Computed values

Experiment gives unstrained Si2N2O (sinoite, Cmc21) a refractive index of 1.74 (at 589 nm, least principal value). Within DFT (PBEsol), Si2N2O in Cmc2_1, orthorhombic (+2.4% biaxial strain in the (010) plane) is found to have a lowest optical phonon at the zone centre (negative if imaginary) of 176.4 cm⁻¹, a mean electronic relative permittivity of 3.402 and a long-wavelength refractive index (mean over directions) of 1.845. 3C-SiC in F-43m, cubic (+1% uniaxial strain along [001]) was studied in GFN1-xTB (tight binding), where its lowest optical phonon at the zone centre (negative if imaginary) equals 682.0 cm⁻¹. Within rigid-ion Morse (force field), ScAl3O6 in R3, rhombohedral is found to have a lowest optical phonon at the zone centre (negative if imaginary) of 238.7 cm⁻¹. 2H-WSe2 (+2% biaxial strain in the (0001) plane) was studied in GFN1-xTB (tight binding), where its lowest optical phonon at the zone centre (negative if imaginary) equals 21.16 cm⁻¹. Within DFT-LDA, NbNiAl2 in I-4m2, tetragonal is found to have a lowest optical phonon at the zone centre (negative if imaginary) of 132.6 cm⁻¹. WCo2 in P-3m1 was studied in DFT-LDA, where its lowest optical phonon at the zone centre (negative if imaginary) equals 62.75 cm⁻¹. Within DFT (PBEsol), MgZnO2 in R-3m (-1.6% uniaxial strain along [1-100]) is found to have a lowest optical phonon at the zone centre (negative if imaginary) of 156.7 cm⁻¹, a mean electronic relative permittivity of 4.012 and a long-wavelength refractive index (mean over directions) of 2.003. GaAl3N4 in P3m1 (+3% biaxial strain in the (0001) plane) was studied in DFT (PBEsol), where its lowest optical phonon at the zone centre (negative if imaginary) equals 137.6 cm⁻¹ and its mean electronic relative permittivity equals 4.963. ordered Hf0.5Zr0.5Mo2 in F-43m, cubic (at 10 GPa) was studied in DFT (PBEsol), where its lowest optical phonon at the zone centre (negative if imaginary) equals 149.2 cm⁻¹. TiNiCu2Al8 in P422, tetragonal was studied in SevenNet-0 (machine-learned potential) (remark: doubtful: it relaxed to a cell whose proportions differ from the given one's by over 8%), where its lowest optical phonon at the zone centre (negative if imaginary) equals -34.87 cm⁻¹. Experiment gives RbF (Fm-3m) an electronic permittivity of 1.93 (293 K) and a refractive index of 1.398 (at 589 nm). RbF in P6_3/mmc, hexagonal was studied in DFT (PBE), where its lowest optical phonon at the zone centre (negative if imaginary) equals 59.90 cm⁻¹, its mean electronic relative permittivity equals 1.860, its long-wavelength refractive index (mean over directions) equals 1.364 and its birefringence (extraordinary less ordinary index) equals 0.018. WMoO6 in P4cc was studied in DFT (PBEsol), where its lowest optical phonon at the zone centre (negative if imaginary) equals -188.9 cm⁻¹. Within MACE-MPA-0 (machine-learned potential), ThFe4Al8 in I4/mmm, tetragonal is found to have a lowest optical phonon at the zone centre (negative if imaginary) of 96.91 cm⁻¹. Within DFT (PBEsol), GeF2 in Pnma is found to have a lowest optical phonon at the zone centre (negative if imaginary) of -90.64 cm⁻¹, a mean electronic relative permittivity of 3.152 and a long-wavelength refractive index (mean over directions) of 1.775. Within MACE-MPA-0+D3(BJ) (machine-learned potential), Zn2NBr in Pnma, orthorhombic is found to have a lowest optical phonon at the zone centre (negative if imaginary) of -41.75 cm⁻¹. Within MACE-MPA-0 (machine-learned potential), LaTiAl2O6 in I-42m, tetragonal is found to have a lowest optical phonon at the zone centre (negative if imaginary) of -238.4 cm⁻¹.